formula & space group & system & experiment & functional & remark & result \\
\hline
NbCo$_4$B$_2$ & Cmmm & spins ferromagnetic & - & DFT-PBEsol & - & lattice constant a 3.347 Å; lattice constant b 11.99 Å; lattice constant c 3.348 Å; density 8.655 g/cm³; mean distance to the nearest neighbour 2.058 Å \\
CdHg3Te4 & Pmn21 & -2.25% biaxial strain in the (001) plane & - & DFT (r2SCAN) & - & lattice constant a 9.078 Å; lattice constant b 7.852 Å; lattice constant c 7.755 Å; density 7.357 g/cm³; mean distance to the nearest neighbour 2.817 Å; shortest distance from Te to its first shell of neighbours 2.812 Å \\
CrPd$_2$ & P2$_1$/m & -1.2% biaxial strain in the (001) plane & - & DFT-PBEsol & - & lattice constant a 3.715 Å; lattice constant b 3.860 Å; lattice constant c 6.102 Å; density 10.54 g/cm³; mean distance to the nearest neighbour 2.647 Å; shortest distance from Pd to its first shell of neighbours 2.646 Å \\
K$_2$SiAsP & Ima2 & -2.4% uniaxial strain along [001] & - & hybrid DFT (HSE06) & - & lattice constant a 6.247 Å; lattice constant b 13.27 Å; lattice constant c 6.811 Å; density 2.497 g/cm³; mean distance to the nearest neighbour 2.729 Å; shortest distance from As to its first shell of neighbours 2.371 Å \\
Ce$_2$AgAuGe$_2$ & P3m1 & - & - & DFT-PBEsol & - & lattice constant a 4.462 Å; lattice constant c 7.519 Å; density 9.355 g/cm³; mean distance to the nearest neighbour 2.758 Å \\
orthorhombic MoF$_6$ & - & +0.75% uniaxial strain along [001] & MoF6 (Pnma): a = 9.559, b = 8.668, c = 5.015 Å (diffraction, on the paper's own axes); unstrained MoF6 (orthorhombic, Pnma): density = 3.393 g/cm³ (173.83 K) & r2SCAN+D3(BJ) & doubtful: the pseudopotential, basis or grid may have caused an error & lattice constant a 9.178 Å; lattice constant b 8.391 Å; lattice constant c 4.911 Å; density 3.687 g/cm³ \\
KRhSe$_2$ & R-3m & - & - & hybrid DFT (HSE06) & - & lattice constant a 3.828 Å; lattice constant c 21.50 Å; density 5.475 g/cm³; mean distance to the nearest neighbour 2.700 Å; shortest distance from Se to its first shell of neighbours 2.518 Å; longest distance from Se to its first shell of neighbours 2.518 Å \\
TiGa$_2$ & Cmmm & -2.4% uniaxial strain along [010] & - & DFT (r2SCAN) & - & lattice constant a 3.874 Å; lattice constant b 11.85 Å; lattice constant c 3.986 Å; density 6.800 g/cm³; mean distance to the nearest neighbour 2.643 Å; shortest distance from Ti to its first shell of neighbours 2.653 Å \\
TaV$_2$C$_2$ & R-3m & - & - & DFT (r2SCAN) & - & lattice constant a 3.023 Å; lattice constant c 21.04 Å; density 9.180 g/cm³; mean distance to the nearest neighbour 2.065 Å \\
NbMo7 & P4/mmm & at 20 GPa & - & DFT (r2SCAN) & - & lattice constant a 4.382 Å; lattice constant c 6.212 Å; density 10.65 g/cm³; mean distance to the nearest neighbour 2.682 Å; shortest distance from Mo to its first shell of neighbours 2.678 Å; longest distance from Mo to its first shell of neighbours 2.693 Å \\
V$_2$GaC MAX phase & - & - & a = 2.93, c = 12.84 Å (MAX phase), density = 6.39 g/cm³ (theoretical density from lattice parameters) & DFT (r2SCAN) & - & lattice constant a 2.917 Å; lattice constant c 12.79 Å; density 6.471 g/cm³; mean distance to the nearest neighbour 2.180 Å; shortest distance from Ga to its first shell of neighbours 2.692 Å; longest distance from Ga to its first shell of neighbours 2.917 Å \\
monoclinic Cu$_2$SiS$_3$ & Cc & at 10 GPa & Cu2SiS3 (low-temperature form, Cc): a = 5.29, c = 10.156 Å (298 K, on the paper's own axes); Cu2SiS3 (monoclinic, Cc) at ambient pressure: density = 3.924 g/cm³ (from X-ray cell) & hybrid DFT (HSE06) & - & lattice constant a 6.132 Å; lattice constant b 10.89 Å; lattice constant c 6.097 Å; density 4.310 g/cm³; mean distance to the nearest neighbour 2.127 Å; shortest distance from S to its first shell of neighbours 2.054 Å \\
Co$_3$Ni & P6$_3$/mmc & - & - & DFT-PBEsol & - & lattice constant a 4.903 Å; lattice constant c 3.970 Å; density 9.463 g/cm³; mean distance to the nearest neighbour 2.435 Å; shortest distance from Ni to its first shell of neighbours 2.443 Å; longest distance from Ni to its first shell of neighbours 2.452 Å \\
HgGa$_6$Al & P4/mmm & at 10 GPa & - & DFT (r2SCAN) & doubtful: the k-mesh, or the interpolation on it, may be too coarse & lattice constant a 3.874 Å; lattice constant c 8.715 Å \\
SnGe$_{11}$Si$_2$ & R3m & - & - & DFT (r2SCAN) & - & lattice constant a 4.031 Å; lattice constant c 69.19 Å; density 4.983 g/cm³; mean distance to the nearest neighbour 2.448 Å; shortest distance from Ge to its first shell of neighbours 2.401 Å; longest distance from Ge to its first shell of neighbours 2.640 Å \\
TaAs2BiO10 & Fmm2 & at 8 GPa & - & DFT (r2SCAN) & - & lattice constant a 7.142 Å; lattice constant b 7.172 Å; lattice constant c 12.29 Å; density 7.380 g/cm³; mean distance to the nearest neighbour 1.817 Å \\
VPd$_7$ & I4/mmm & +3% biaxial strain in the (110) plane & - & DFT (r2SCAN) & - & lattice constant a 3.928 Å; lattice constant c 15.81 Å; density 10.85 g/cm³; mean distance to the nearest neighbour 2.705 Å; shortest distance from V to its first shell of neighbours 2.705 Å; longest distance from V to its first shell of neighbours 2.848 Å \\
KCoBr$_3$ & P6$_3$/mmc & no spin & - & DFT (r2SCAN) & - & lattice constant a 7.143 Å; lattice constant c 5.998 Å; density 4.233 g/cm³; mean distance to the nearest neighbour 2.704 Å \\
BaCrF6 & Fm-3m & spins 120° spiral & - & DFT-PBEsol & - & lattice constant a 8.766 Å; density 2.991 g/cm³; mean distance to the nearest neighbour 1.916 Å \\
NaMnPO$_5$ & P-1 & - & - & DFT (r2SCAN) & - & lattice constant a 5.265 Å; lattice constant b 5.266 Å; lattice constant c 6.803 Å; density 3.796 g/cm³; mean distance to the nearest neighbour 1.686 Å; shortest distance from P to its first shell of neighbours 1.539 Å \\
C10H8 & P21/c & at 0.5 GPa & C10H8 (P21/c): a = 8.147, b = 6.003, c = 8.293 Å (single crystal, 295 K, synchrotron single-crystal X-ray diffraction, on the paper's own axes) & HSE06+D3 & - & lattice constant a 7.741 Å; lattice constant b 5.855 Å; lattice constant c 7.982 Å; density 1.293 g/cm³; mean distance to the nearest neighbour 1.119 Å; shortest distance from H to its first shell of neighbours 1.082 Å \\
B2S2O9 & C2 & +1% biaxial strain in the (001) plane & B2S2O9 (C2): a = 7.76, b = 4.166, c = 8.613 Å (quoted from Logemann and Wickleder, on the paper's own axes) & HSE06+D3 & - & lattice constant a 7.848 Å; lattice constant b 4.232 Å; lattice constant c 8.608 Å; density 2.676 g/cm³; mean distance to the nearest neighbour 1.436 Å; shortest distance from O to its first shell of neighbours 1.375 Å \\
Ag$_2$CuAlSe$_4$ & I-4 & +2.4% uniaxial strain along [001] & - & DFT (r2SCAN) & - & lattice constant a 5.769 Å; lattice constant c 11.45 Å; density 5.423 g/cm³; mean distance to the nearest neighbour 2.441 Å; shortest distance from Ag to its first shell of neighbours 2.597 Å; longest distance from Ag to its first shell of neighbours 2.604 Å \\
FeAg$_3$F$_7$ & Cmmm & - & - & DFT (r2SCAN) & - & lattice constant a 7.425 Å; lattice constant b 10.64 Å; lattice constant c 3.902 Å; density 5.520 g/cm³; mean distance to the nearest neighbour 2.068 Å; shortest distance from Fe to its first shell of neighbours 1.920 Å \\
bismuthinite (Bi2S3) & Pnma & -3% uniaxial strain along [001] & Bi2S3 (Pnma): a = 11.322 Å (powder X-ray diffraction, on the paper's own axes); unstrained Bi2S3 (bismuthinite, Pnma): density = 6.57 g/cm³ (average for natural mineral samples) & r2SCAN+D3(BJ) & - & lattice constant a 11.47 Å; lattice constant b 4.011 Å; lattice constant c 10.74 Å; density 6.915 g/cm³; mean distance to the nearest neighbour 2.666 Å; shortest distance from Bi to its first shell of neighbours 2.621 Å \\
ordered MnSe$_{0.2}$Te$_{0.8}$ & I-4m2 & no spin & - & DFT-PBEsol & - & lattice constant a 3.777 Å; lattice constant c 30.06 Å; density 6.690 g/cm³; mean distance to the nearest neighbour 2.390 Å \\
P$_3$Cl$_{14}$Br & I4/m & -1% uniaxial strain along [110] & - & hybrid DFT (HSE06) & - & lattice constant a 8.999 Å; lattice constant c 12.64 Å; density 2.170 g/cm³; mean distance to the nearest neighbour 2.110 Å; shortest distance from P to its first shell of neighbours 1.943 Å; longest distance from P to its first shell of neighbours 2.143 Å \\
Mo$_6$MnFeAl$_4$C$_4$ & Cm & - & - & DFT-PBEsol & - & lattice constant a 26.55 Å; lattice constant b 2.971 Å; lattice constant c 5.141 Å; density 7.032 g/cm³; mean distance to the nearest neighbour 2.201 Å; β of the conventional cell 101.1 ° \\
ordered Hg$_{0.25}$Zn$_{0.75}$S$_{0.25}$Te$_{0.75}$ & R3m & - & - & DFT (r2SCAN) & - & lattice constant a 4.277 Å; lattice constant c 42.19 Å; density 6.050 g/cm³; mean distance to the nearest neighbour 2.561 Å; shortest distance from Zn to its first shell of neighbours 2.325 Å; longest distance from Zn to its first shell of neighbours 2.632 Å \\
YGe2TaO8 & I-4m2 & - & - & DFT-PBEsol & - & lattice constant a 6.777 Å; lattice constant c 6.235 Å; density 6.299 g/cm³; mean distance to the nearest neighbour 1.832 Å; shortest distance from Y to its first shell of neighbours 2.208 Å; longest distance from Y to its first shell of neighbours 2.384 Å \\
CaPdCuGa$_2$ & I-4m2 & at 2.5 GPa & - & DFT (r2SCAN) & doubtful & lattice constant a 4.233 Å; lattice constant c 9.986 Å \\
In2PSb & P-4m2 & at 4.5 GPa & - & DFT (r2SCAN) & - & lattice constant a 5.394 Å; lattice constant c 3.133 Å; density 6.964 g/cm³; mean distance to the nearest neighbour 2.780 Å; shortest distance from In to its first shell of neighbours 2.724 Å; longest distance from In to its first shell of neighbours 3.325 Å \\